DFT results

[DFT-PBEsol] VNbRh6 (space group P4/mmm): mean density of states in a window of roughly ±0.2 eV centred on EF = 0.539 states/eV per atom, Voigt–Reuss–Hill shear modulus = 169.0 GPa, polycrystalline Young's modulus (Hill) = 423.3 GPa, stiffness matrix element C11 = 532.3 GPa, stiffness matrix element C12 = 120.9 GPa, stiffness matrix element C13 = 202.1 GPa
[DFT-r2SCAN] GaAl3P2Bi2 (space group R3m), +1.5% biaxial strain in the (0001) plane, other dimensions held: E_strain = 5.022 meV atom⁻¹, direction-averaged in-plane stress σip (positive for tension) = 2.002 GPa
[rev-vdW-DF2] Te2As2S (space group R-3m), P = 2 GPa (remark: without LO-TO splitting): highest-frequency Γ mode without LO–TO splitting = 226 cm^-1
[DFT-HSE06] BaAl4Ge2Si (space group P4/mmm): calculated Eg = 0.00 eV
[DFT-PBEsol] Pt4Zn6LiAu (space group I4/mmm): ρ_calc = 13.51 g/cm³, mean nearest-neighbour distance = 2.638 Å, length of lattice vector a = 4.007 Å, unit cell dimension c = 21.09 Å, mean distance d_avg of the 12 nearest atoms from the Zn site = 2.721 Å
[DFT (LDA)] SiGe7 (space group P-4m2), uniaxial strain ∥ [110]: -3%: volume = 22.0 A^3/atom
[DFT-r2SCAN] YHf2N3 (space group P-3m1): ρ_calc = 10.87 g/cm³, mean nearest-neighbour distance = 2.280 Å, length of lattice vector a = 3.263 Å, unit cell dimension c = 8.085 Å, mean distance d_avg of the 6 nearest atoms from the Hf site = 2.268 Å
[DFT-PBEsol] LiYS2 (space group I41/amd), under biaxial strain of -0.8% in the (001) plane: volume = 19.6 A^3/atom
[DFT-HSE06] Ca6TiS8 (space group Fm-3m): calculated minimum direct band gap = 2.526 eV
[PET-MAD-S 1.6+D3(BJ) (machine-learned potential)] Cd2HgZnSe4 (space group P3m1): bulk modulus B0 = 52 GPa
[DFT-r2SCAN] Na2MgSiSe4 (space group I-42m): ε(0) = 12.9
[DFT-PBEsol] BaAg2Al3 (space group P6/mmm): bulk modulus B0 = 71 GPa
[PET-OMat-S (machine-learned potential)] orthorhombic SrCuO2, shear strain of +1.2% between the [010] and [001] directions: wavenumber of the lowest-lying optical phonon at the Brillouin zone centre (negative if imaginary) = 82.67 cm^-1
[DFT (LDA)] Fe5SiAs (space group P4/mmm), -3% biaxial strain in the (001) plane, other dimensions held: calculated Eg = 0.00 eV
[sX-LDA] Pb2P2Te5 (space group P-3m1) (remark: doubtful: the gap is so narrow that the bands may be inverted): hole conductivity effective mass (directional harmonic mean) = 0.122 m0
[DFT-PBEsol] CsAgTe (space group P63/mmc) (remark: without LO-TO splitting): highest-frequency Γ mode without LO–TO splitting = 143 cm^-1
[DFT-PBEsol] AgInSe2 (space group R-3m), +1.5% uniaxial strain along [1-100], other dimensions held: wavenumber of the lowest-lying optical phonon at the Brillouin zone centre (negative if imaginary) = 40.15 cm^-1
[AM05] body-centered cubic vanadium: volume = 12.9 A^3/atom; vs observed: volume = 13.85 Å³/atom (300 K, diffraction)
[DFT-PBEsol] Li6BiSb (space group Pmmn), m/n superlattice, m = 2, n = 2: volume = 17.7 A^3/atom
[DFT-HSE06] Rb2K2BeAsP (space group R3m), -3% [11-20] uniaxial strain, lateral dimensions fixed: calculated minimum direct band gap = 1.648 eV
[RPA@r2SCAN] tantalum diboride (TaB2) (space group R-3m): E_f = -0.33 eV/atom; vs observed: TaB2 (P6/mmm): formation enthalpy = -188.7 kJ/mol (298 K, fluorine bomb calorimetry)
[TPSSh] divanadium pentasulfide (V2S5) (space group P21/m): calculated Eg = 0.28 eV
[DFT-HSE06] Rb2Zn2OSe2 (space group C2/m), +2% [100] uniaxial strain, lateral dimensions fixed: calculated minimum direct band gap = 2.905 eV
[DFT-HSE06] VMo (space group Cmmm) (remark: doubtful: it includes the strain energy of another functional's geometry): E_f = -0.11 eV/atom